Simulation summary

[r2SCAN+rVV10] CsGaS3 (space group P21/c): absolute value of eQV_zz/h at the gallium nucleus = 8.37 MHz, highest NQR transition frequency for Ga = 4.61 MHz
[r2SCAN] spinel trizirconium tetranitride: bulk modulus K = 216 GPa [experimental value: Zr3N4 (I-43d): bulk modulus = 217 GPa (give or take 20, corrected for porosity, by picosecond laser ultrasonics, on a porous, oxygen-bearing polycrystal)]
[r2SCAN] Ca2Cu4ZnGe3 (space group P-4m2): minimum copper–germanium bond distance d_min = 2.38 Å, minimum copper–zinc bond distance d_min = 2.45 Å, minimum calcium–germanium bond distance d_min = 3.13 Å
[r2SCAN+rVV10] Sn6Te3Se2S (space group C2/m): CIE 1976 lightness = 86, color coordinate a* = 3, yellowness (b*) = 0.00, metric chroma C*_ab = 3
[r2SCAN+U] CoP4O11 (space group P-1): energy separation between the spin-up and spin-down valence band maxima = 0.47 eV, width of the fully spin-polarized energy window above the CBM = 0.82 eV
[r2SCAN] Rh3PdIn4 (space group R-3m): volume per atom = 16.7 Å3/atom
[r2SCAN] Ca3Fe2N4 (space group Imm2): electron effective mass along the c axis = 0.91 m_0, electron effective mass along the b axis = 2.6 m_0, electron effective mass along a = 6.9 m_0
[r2SCAN] AgAuZn3 (space group Pnma): mean Ag Bader volume = 17.5 Å3, mean Au Bader volume = 20.0 Å3, mean Zn Bader volume = 13.7 Å3
[r2SCAN] Mg8Ag2Al (space group Imm2): interband ε_2 at 0.5 eV = 130, interband ε_2 at 0.75 eV = 57, interband ε_2 at 1 eV = 49, interband ε_2 at 1.25 eV = 58, interband ε_2 at 1.5 eV = 50, interband ε_2 at 2 eV = 20
[r2SCAN+rVV10] Ba2PdGa (space group R3m): σ_abs/V for a small spherical nanoparticle in water at λ = 400–700 nm = 42 μm²/μm³, σ_abs/V for a small spherical nanoparticle in water at λ = 700–1350 nm = 6.9 μm²/μm³
[r2SCAN+rVV10] C12H19BiCl2N2 (space group P-1): heat of formation = -0.17 eV per atom
[r2SCAN shifted to the HSE06 gap] SrSbTeO6 (space group P-31c): zero-frequency electronic refractive index = 2.26, high-frequency dielectric constant = 5.09, refractive index n (λ = 589 nm) = 1.73, long-wavelength birefringence = 0.637, refractive-index anisotropy at 589 nm = 0.456, threshold energy for direct absorption of 1 per micrometer = 1.23 eV
[r2SCAN + spin-orbit coupling] KInP2O7 (space group P21/c): spin splitting of the valence band = 0.00 meV, linear-in-k valence-band spin-splitting parameter = 0.00 eV Å, energy separation of the spin-split conduction bands = 0.00 meV, spin-splitting coefficient α_CB = 0.00 eV Å
[r2SCAN] ordered SrNiAs0.5P0.5 (space group P-6m2): reflectivity at 450 nm = 29 %, reflectivity at 550 nm = 49 %, reflectivity at 633 nm = 47 %, reflectivity at 650 nm = 48 %
[r2SCAN+U] MgMnO2 (space group Fd-3m): mean Bader charge on magnesium atoms = 1.75 e, mean Bader charge on manganese atoms = 1.47 e, mean Bader charge on oxygen atoms = -1.61 e
[r2SCAN] Ta2NbB4 (space group Immm): plasma energy ħω_p = 5.89 eV, r.m.s. Fermi speed = 7.42 ×10⁵ m/s, bulk resistivity × electron mean free path = 10.9 ×10⁻¹⁶ Ω m², smallest intraband plasma frequency = 5.43 eV, ħω_p (max) = 6.50 eV, resistivity × MFP along the best axis = 8.84 ×10⁻¹⁶ Ω m²